Calculated properties

formula & symmetry & case & measured & method & remark & result \\
\hline
TaRuIrCo & Pmmm & - & - & GGA-PBE & - & lattice parameter a 3.798 angstrom; unit cell dimension b 3.821 angstrom; length of lattice vector c 3.871 angstrom; calculated density 15.76 g/cm3; avg. NN distance r$_{NN}$ 2.694 angstrom; smallest first-neighbour distance of cobalt 2.694 angstrom \\
hexagonal B$_6$N$_5$As & P$\bar{6}$m2 & - & - & GFN1-xTB (tight binding) & doubtful: it relaxed to a cell whose proportions differ from the given one's by over 8% & K$_0$ 130 GPa \\
orthorhombic dysprosium iron boride DyFeB$_4$ & Pbam & - & - & GGA-PBE & - & lattice parameter a 5.887 angstrom; unit cell dimension b 11.39 angstrom; length of lattice vector c 3.376 angstrom \\
PtZrS$_2$Se$_2$ & - & 2D sheet, +3% uniaxial strain along the shortest lattice vector & - & HSE06@PBE & doubtful & ionization potential 6.3 eV \\
trigonal ZnSiSb$_2$ & P3m1 & - & - & GGA-PBEsol & - & near-Fermi-level density of states (DOS, window half-width ≈ 0.2 eV) 0.293 states/eV per atom; avg. Fermi velocity v$_F$ 3.963 10⁵ m/s \\
hexagonal chromium molybdenum nitride Cr$_4$MoN$_5$ & P$\bar{6}$m2 & - & - & GGA-PBEsol & - & E$_{form}$ -0.7 eV per atom \\
tetragonal ordered Hf$_{0.5}$Zr$_{0.5}$Ge$_{0.5}$Si$_{0.5}$Se$_4$ & I$\bar{4}$ & - & - & MACE-MPA-0 (machine-learned potential) & - & wavenumber of the lowest-lying optical phonon at the Brillouin zone centre (negative if imaginary) 47.55 cm-1 \\
monoclinic ordered NbW$_{0.5}$Mo$_{0.5}$S$_4$ & Cm & -3.6% (100) biaxial strain, out-of-plane dimension fixed & - & GFN1-xTB (tight binding) & - & calculated band gap 0.0 eV \\
WMoTe4 & - & sheet & - & GGA-PBEsol & - & ionization potential 4.8 eV \\
3R-CuYO$_2$ & - & uniaxial ε_[0001] = +1%, ε$_⊥$ = 0 & unstrained CuYO2 (phase not stated): optical gap = 3.5 eV & PBE0 & - & calculated band gap 4.7 eV \\
Fe2Mo2O7 & Fdd2 & - & - & PBE+U & - & calculated E$_g$ sampled on the k-grid (possibly larger than the full-zone gap, set to 0 when less than 0.1 eV) 1.99 eV \\
cubic perovskite TiSrO$_3$ & - & uniaxial [111] strain of -0.8% & unstrained TiSrO3 (Pm-3m): volume = 11.91 Å³/atom (diffraction) & PET-OMAD-S (machine-learned potential) & - & mean atomic volume 12 A^3/atom \\
cubic lead nickel molybdenum oxide Pb$_2$NiMoO$_6$ & Fm$\bar{3}$m & - & - & HSEsol & - & net spin moment 0.2 Bohr magnetons per atom \\
cubic intermetallic TiCo & Pm$\bar{3}$m & -1.5% (001) biaxial strain & - & GGA-PBEsol & - & wavenumber of the lowest-lying optical phonon at the Brillouin zone centre (negative if imaginary) 233.3 cm-1 \\
orthorhombic zirconium titanium tin oxide ZrTi$_2$SnO$_8$ & Imm2 & - & - & GGA-PBE & - & calculated minimum direct band gap 1.790 eV \\
trigonal ordered Hg$_{0.5}$Zn$_{0.5}$S & P3m1 & uniaxial [11$\bar{2}$0] strain of +1.5% & - & GGA-PBEsol & - & lattice parameter a 3.942 angstrom; length of lattice vector c 6.559 angstrom; calculated density 6.143 g/cm3; avg. NN distance r$_{NN}$ 2.379 angstrom; smallest first-neighbour distance of zinc 2.313 angstrom; maximum first-shell bond length around zinc 2.393 angstrom \\